Calculated properties

Crystal, Symmetry, Case, observed, Method, Remark, Result
monoclinic SnBaS₂, P2₁/c, "(0 1 0) facet, 12.0-Å-thick slab", -, DFT-PBEsol, -, average nearest-neighbor distance 2.684 Å; vertical distance between the film's topmost and bottommost nuclei 9.096 Å; shortest interatomic distance 2.524 Å
cubic potassium hexachlorotellurate(IV), Fm3̄m, -, -, DFT-PBE, -, average electronic part of the relative permittivity 3.180
monoclinic Sn₂SiGe₃N₈, Pm, -, -, PET-MAD-S 1.6 (machine-learned potential), -, K0 129 GPa
monoclinic indium(II) telluride, C2/m, "(1 1 0) facet, 8.3-Å-thick slab", -, DFT-PBE, -, valence band maximum below the vacuum level 5.14 eV
eta2-CuAl, -, "(1 0 0) facet, 10.8-Å-thick slab", -, DFT-PBEsol, -, average nearest-neighbor distance 2.443 Å; vertical distance between the film's topmost and bottommost nuclei 9.570 Å; shortest interatomic distance 2.320 Å
CoNiAl2, P4/mmm, -, -, DFT-PBEsol, -, heat of formation -0.63 eV/atom
Ge₆TeS₅, -, 2D form, -, DFT-PBE, -, valence band maximum below the vacuum level 4.57 eV
hafnium zirconate, -, "(010) thin film, thickness t ≈ 10 Å (ordered-cell indices), S substitution at the outermost O sites", -, DFT-PBE, -, valence band maximum below the vacuum level 6.99 eV
orthorhombic NbTa, Cmme, "(0 1 0) facet, 7.0-Å-thick slab", -, AM05, -, work function 4.32 eV
orthorhombic MoW₂Ge₂Si₄, Fmm2, -, -, DFT-r2SCAN, -, unit-cell edge length a 4.597 Å; b lattice parameter 7.932 Å; c-axis length 13.78 Å
sapphire (aluminium oxide), -, "neutral O monovacancy (V_{O}), supercell of 40 atoms", -, DFT-PBE, -, average nearest-neighbor outward relaxation at the defect site -0.042 Å; largest displacement magnitude among host-lattice atoms 0.111 Å
zinc-blende boron monophosphide, F4̄3m, -, band gap = 2.0 eV (300 K), DFT-PBE, -, calculated VBM–CBM gap 1.24 eV
B3 aluminium phosphide, -, "neutral Al self-interstitial (Alᵢ), supercell of 32 atoms, under phosphorus-rich conditions", -, DFT-PBEsol, -, formation enthalpy 4.72 eV
marcasite-type RuSb2, Pnnm, "(100) surface, 12.0 Å film", bulk RuSb2 (Pnnm): band gap = 0.33 eV (electrical transport), HSEsol, "doubtful: the step to a band edge, which was taken from another method's bands, may not hold here", calculated VBM–CBM gap 0.00 eV
ThCr2Si2-type Rh₂BaAs₂, -, "(1 0 1) facet, 7.7-Å-thick slab", -, DFT-r2SCAN, -, average nearest-neighbor distance 2.571 Å; vertical distance between the film's topmost and bottommost nuclei 6.626 Å; shortest interatomic distance 2.352 Å
alpha-zirconium nitride bromide, -, -, -, PBE+D3(BJ), -, calculated largest spacing between adjacent energy levels near the Fermi level 1.810 eV; calculated energy of the lowest unoccupied state relative to the highest occupied state 1.810 eV
titania-II, Pbcn, "(0 1 0) facet, 10.9-Å-thick slab", "TiO2 (rutile, P42/mnm): electron affinity = 3.9 eV (approximate)", DFT-PBE, -, EA 4.46 eV
IrPtSi2, P21/m, -, -, SevenNet-0 (machine-learned potential), -, K0 149 GPa
trigonal Hf₂P₂S, P3̄m1, "(112̄0) facet, 5.6-Å-thick slab", -, DFT-PBEsol, -, surface energy 0.79 J/m²
rhombohedral Zn₅Se₂Te₃, R3m, -, -, PET-MAD-S 1.6 (machine-learned potential), -, lowest optical phonon frequency at Γ (imaginary shown as negative) 34.12 cm^-1
orthorhombic SnSiO₄, Cmmm, "neutral interstitial Li (Liᵢ), 24-atom simulation cell, with respect to the elemental phases", -, MACE-MPA-0 (machine-learned potential), -, formation enthalpy -0.24 eV
w-boron nitride, P6₃mc, "(112̄0) facet, 11.5-Å-thick slab", -, DFT-PBE, -, average nearest-neighbor distance 1.523 Å; vertical distance between the film's topmost and bottommost nuclei 10.14 Å; shortest interatomic distance 1.417 Å
schiavinatoite (BNbO₄), -, "(1 1 0) facet, 8.8-Å-thick slab", -, HSE06@PBE, -, valence band maximum below the vacuum level 9.11 eV
monoclinic SnSi₂Ge₃, Cm, "neutral Sn monovacancy (V_{Sn}), supercell of 30 atoms", -, DFT-PBEsol, -, average nearest-neighbor outward relaxation at the defect site -0.394 Å; largest displacement magnitude among host-lattice atoms 0.622 Å